First-principles data

Compound & Symmetry & System & Functional & Remark & Result & observed \\
\hline
CoPdSi2 & P21/m & (010) surface, 8.2 Å film & PET-OMat-S (machine-learned potential) & - & surface energy 1.70 J/m² & - \\
rhombohedral Bi$_2$Se$_3$ & - & freestanding sheet, 2-layer stack & r2SCAN+D3(BJ) & - & cleavage energy 0.32 J/m² & - \\
Ag$_2$AlGaSe$_4$ & I-4, tetragonal & - & PBE & - & lattice constant a 6.038 Å; lattice constant c 11.19 Å & - \\
2H-TaS$_2$ & - & freestanding sheet, number of layers: 1 & PW91 & - & work function 5.93 eV & TaS2 (P63/mmc): work function = 5.6 eV \\
AlN & - & sheet & PBEsol & - & electron affinity 2.10 eV & - \\
AuInO$_2$ & R-3m, rhombohedral & (10-10) facet, thickness t = 3.8 Å & SevenNet-l3i5 (machine-learned potential) & - & surface energy 1.00 J/m² & - \\
Ba2ZrHfO6 & P4/mmm & neutral O vacancy (next to 2 Hf), 30-atom cell, from the pure elements & PBE+rVV10L & doubtful: it includes the strain energy of another functional's geometry & defect formation energy 6.77 eV & - \\
Ga$_5$PAs$_2$Sb$_2$ & R3m, rhombohedral & (11-20) facet, thickness t = 4.1 Å & PBEsol & - & electron affinity 3.84 eV & - \\
In$_2$AlPAs$_2$ & Imm2, orthorhombic & - & SCAN & doubtful: it includes the strain energy of another functional's geometry & energy of formation -0.42 eV per atom & - \\
LaAgO$_2$ & R-3m, rhombohedral & neutral O vacancy, 28-atom supercell, elemental reference states & PBE & - & defect formation energy 4.09 eV & - \\
Ge$_4$I$_5$Br$_3$ & - & freestanding sheet & PBE & doubtful: it includes the strain energy of another functional's geometry & energy of mixing from GeI2 and GeBr2 as such sheets 3.567 meV/atom & - \\
Zr$_3$TaSe$_8$ & P2/m, monoclinic & - & PBE+D3(BJ) & - & density of states within about 0.4 eV of the Fermi level 0.297 states/eV per atom & - \\
marcasite-type RuAs$_2$ & - & (100) facet, thickness t = 13.7 Å & PBE & - & mean distance to the nearest neighbour 2.430 Å; distance between the film's outermost nuclei 12.86 Å; shortest distance between two atoms 2.373 Å & - \\
Li$_2$MnCoAs$_2$ & P-4m2, tetragonal & - & r²SCAN & - & net moment 0.82 μB per atom & - \\
HfTiC$_2$ & R-3m, rhombohedral & neutral interstitial O, 28-atom supercell, elemental reference states & PBEsol & - & defect formation energy 1.08 eV & - \\
CuZnAl4 & I422 & (100) surface, 12.2 Å film & PBE+D3(BJ) & doubtful: it includes the strain energy of another functional's geometry & surface energy 1.46 J/m² & - \\
TiB & Pnma, orthorhombic & (010) facet, thickness t = 9.1 Å & r²SCAN & - & work function 3.90 eV & - \\
PdAs$_2$ & C2/c, monoclinic & (001) facet, thickness t = 5.3 Å & PBE & - & work function 4.94 eV & - \\
Si$_3$Ge$_2$Sn & Cm, monoclinic & - & r²SCAN & - & mean distance from Ge to its 4 nearest neighbours 2.453 Å & - \\
AlB2-type NbB$_2$ & P6/mmm, hexagonal & (11-20) facet, thickness t = 7.7 Å & WC & - & calculated band gap 0.00 eV & bulk NbB2 (AlB2 type, P6/mmm): band gap = 0 eV (a metal, no gap) \\
Ti2N2O & Cmc21 & (110) surface, 5.2 Å film & PBE & - & surface energy 1.11 J/m² & - \\
Sc$_2$AlN$_3$ & Cmc2$_1$, orthorhombic & (100) facet, thickness t = 10.6 Å & PET-OMat-S (machine-learned potential) & - & surface energy 1.39 J/m² & - \\
SnSi2 & I4/mmm & (110) surface, 4.7 Å film & PBEsol & - & calculated band gap 0.00 eV & - \\
Ge2SSe3 & C2 & As substituting for Se (site 1 of 2), 8.33% As & PBE & - & net spin moment of the cell 1 μB; largest spin moment on one atom 0.328 μB & - \\